{"compound": "PtSnS3Se", "system": "nanosheet, uniaxially strained by +1.5% along a shortest lattice vector", "method": "PBE0@PBE", "calculated minimum direct band gap [eV]": 3.120}
{"compound": "tetragonal Ta2O5 (ditantalum pentoxide)", "space_group": "I4/mmm", "method": "HSE06@PBE", "calculated minimum direct band gap [eV]": 3.440, "experimental value": "Ta2O5 (Amm2): band gap = 4.0 eV (powder, diffuse reflectance)"}
{"compound": "orthorhombic Al2GaN3", "space_group": "Immm", "method": "HSE06", "calculated minimum direct band gap [eV]": 4.230, "experimental value": "Al2GaN3 (alloy, P63mc): band gap = 4.87 eV (film, optical transmittance and reflectance)"}
{"compound": "NaLaHf2O6", "space_group": "P4/mmm", "method": "PBEsol+U", "calculated minimum direct band gap [eV]": 3.640}
{"compound": "hexagonal TiCO4", "space_group": "P63mc", "method": "PBE", "calculated minimum direct band gap [eV]": 3.580}
{"compound": "orthorhombic Ga2TeS", "space_group": "Ima2", "system": "ε_biax = +1.5% in the (001) plane", "method": "HSE06@PBE", "calculated minimum direct band gap [eV]": 0.614}
{"compound": "tetragonal GeSiO4", "space_group": "I-4", "system": "ε_biax = +2.25% in the (001) plane", "method": "HSE06@PBE", "calculated minimum direct band gap [eV]": 6.491}
{"compound": "AlBN2", "space_group": "P-4m2", "system": "-1.2% biaxial strain in the (001) plane", "method": "GW (G0W0@PBEsol)", "calculated minimum direct band gap [eV]": 4.659}
{"compound": "alpha-caesium lead bromide", "method": "GW (G0W0@PBEsol)", "calculated minimum direct band gap [eV]": 2.762}
{"compound": "h-magnesium monoxide", "space_group": "P63/mmc", "system": "+1.5% [0001] uniaxial strain", "method": "GW (G0W0@PBE)", "calculated minimum direct band gap [eV]": 5.368, "experimental value": "unstrained MgO (Fm-3m): band gap = 7.7 eV (direct, optical)"}
{"compound": "ZrSe2 (zirconium(IV) selenide)", "system": "nanosheet, uniaxially strained by -2.4% along a shortest lattice vector", "method": "PBE0@PBE", "calculated minimum direct band gap [eV]": 2.510}
{"compound": "orthorhombic B3PAsSb", "space_group": "Imm2", "method": "HSE06", "calculated minimum direct band gap [eV]": 1.217}
{"compound": "rock-salt strontium monoxide", "system": "pressure: 8 GPa", "method": "GW (G0W0@PBE)", "calculated minimum direct band gap [eV]": 4.969, "experimental value": "SrO (NaCl structure, Fm-3m) at ambient pressure: smallest direct gap = 5.79 eV (2 K, at X)"}
{"compound": "WSTe", "space_group": "P-3m1", "method": "HSE06", "calculated minimum direct band gap [eV]": 2.063}
{"compound": "monoclinic TlGeBrI2", "space_group": "Cm", "system": "constrained to the CsGeBrI2 lattice", "method": "PBEsol0", "calculated minimum direct band gap [eV]": 1.997}
{"compound": "monoclinic Zn3MgO4", "space_group": "Cm", "system": "+1.8% [010]/[100] shear strain", "method": "HSE06@PBE", "calculated minimum direct band gap [eV]": 3.107, "experimental value": "Zn3MgO4 (alloy, P63mc): band gap = 3.83 eV (film, optical absorption)"}
{"compound": "Cu2GaScO4", "space_group": "P-3m1", "system": "on the lattice of Cu2GaAlO4", "method": "GW (G0W0@PBE)", "calculated minimum direct band gap [eV]": 3.176}
{"compound": "tetragonal PbRbI2Br", "space_group": "P4/mmm", "method": "PBE0@PBE", "calculated minimum direct band gap [eV]": 2.737}
{"compound": "InAlO3", "space_group": "R-3c", "method": "PBE", "calculated minimum direct band gap [eV]": 2.186}
{"compound": "Ga8P3As5", "space_group": "Amm2", "method": "PBEsol", "calculated minimum direct band gap [eV]": 0.885}
{"compound": "orthorhombic NiNa2O2", "space_group": "Immm", "method": "GW (G0W0@PBE)", "calculated minimum direct band gap [eV]": 2.689}
{"compound": "rhombohedral Al2AsSb", "space_group": "R3m", "system": "ε_biax = +0.75% in the (0001) plane", "method": "PBEsol", "calculated minimum direct band gap [eV]": 0.454}
{"compound": "orthorhombic silicon diphosphide", "space_group": "Pbam", "system": "+3% [010]/[001] shear strain", "method": "HSE06@PBE", "calculated minimum direct band gap [eV]": 1.844, "experimental value": "unstrained SiP2 (Pbam): optical gap = 1.89 eV (300 K, optical absorption)"}
{"compound": "tetragonal HfAl2BaO6", "space_group": "P4/mmm", "system": "pressure: 7.5 GPa", "method": "PBE", "calculated minimum direct band gap [eV]": 2.541}